Computed values

When brucite magnesium hydroxide is calculated with BEEF-vdW, the effective isotropic shear modulus μ is 25.8 GPa, the Young's modulus (isotropic average) is 60.6 GPa, the ν_iso is 0.176, the elastic modulus C11 is 137 GPa, the elastic modulus C12 is 37.7 GPa and the elastic modulus C13 is 5.3 GPa. In the lab, it shows a shear modulus of 35.8 GPa (Brillouin elastic constants), a C11 of 156.7 GPa (brucite, trigonal, single crystal, 300 K, Brillouin scattering), a C12 of 44.4 GPa (brucite (CdI2-type, trigonal), single crystal, 300 K, Brillouin spectroscopy) and a C13 of 12 GPa (brucite, trigonal, single crystal, 300 K, Brillouin scattering).

When CsLu7Se11 [Cmce, orthorhombic] is calculated with LAK, the volume per atom is 29.4 A^3/atom. In the lab, CsLu7Se11 (Cmce) shows a volume of 28.19 Å³/atom (293 K, diffraction).

When Pd(IO3)2 (palladium iodate) [Pbca, orthorhombic] (on the r2SCAN+rVV10 structure) is calculated with LC-ωPBE, the theoretical band gap is 8.52 eV.

When LiBO2 (lithium metaborate) [P21/c, monoclinic] is calculated with vdW-DF-cx, the volume per atom is 9.3 A^3/atom. Experiment gives it a volume of 9.26 Å³/atom (diffraction).

We ran PBE+D3 on Cs2Ge3MgSe8 [P212121, orthorhombic] and found that its lattice constant a is 7.659 Å, its b-axis lattice constant is 12.551 Å and its c is 17.765 Å. In experiments on it, a = 7.663, b = 12.724, c = 17.772 Å (293 K, diffraction, on the paper's own axes).

We ran DFT (r2SCAN) on Cs2O12TeW3 [P63, hexagonal] and found that its elastic modulus C33 is 49.9 GPa, its elastic modulus C44 is 19.0 GPa and its elastic modulus C66 is 48.5 GPa.

When hcp ruthenium is calculated with DFT-LDA, the lattice constant a is 2.675 Å and the c is 4.223 Å. In experiments on it, a = 2.704, c = 4.282 Å (hcp, 298 K).

We ran r2SCAN+D4 on PtSe2 (platinum diselenide) [P-3m1, trigonal] and found that its E_f is -0.45 eV per atom.

We ran HSEsol on CaFeO6Si2 [C2/c, monoclinic] and found that its E_f is -2.83 eV per atom. When CaFeO6Si2 (C2/c) is measured, the formation enthalpy is -2839.9 kJ/mol (hedenbergite, 298.15 K).

We ran B3LYP on 6H-perovskite Ba3MgO9Sb2 and found that its ε_inf is 3.53.

When CoLi3MnNiO6 [C2, monoclinic] is calculated with PBE0, the theoretical minimum direct band gap is 4.34 eV.

We ran B3LYP on InBr3 [C2/m] (remark: it relaxed far from the starting structure) and found that its E_f is -0.95 eV per atom. Experimentally, it has a formation enthalpy of -97.2 kcal/mol (298 K).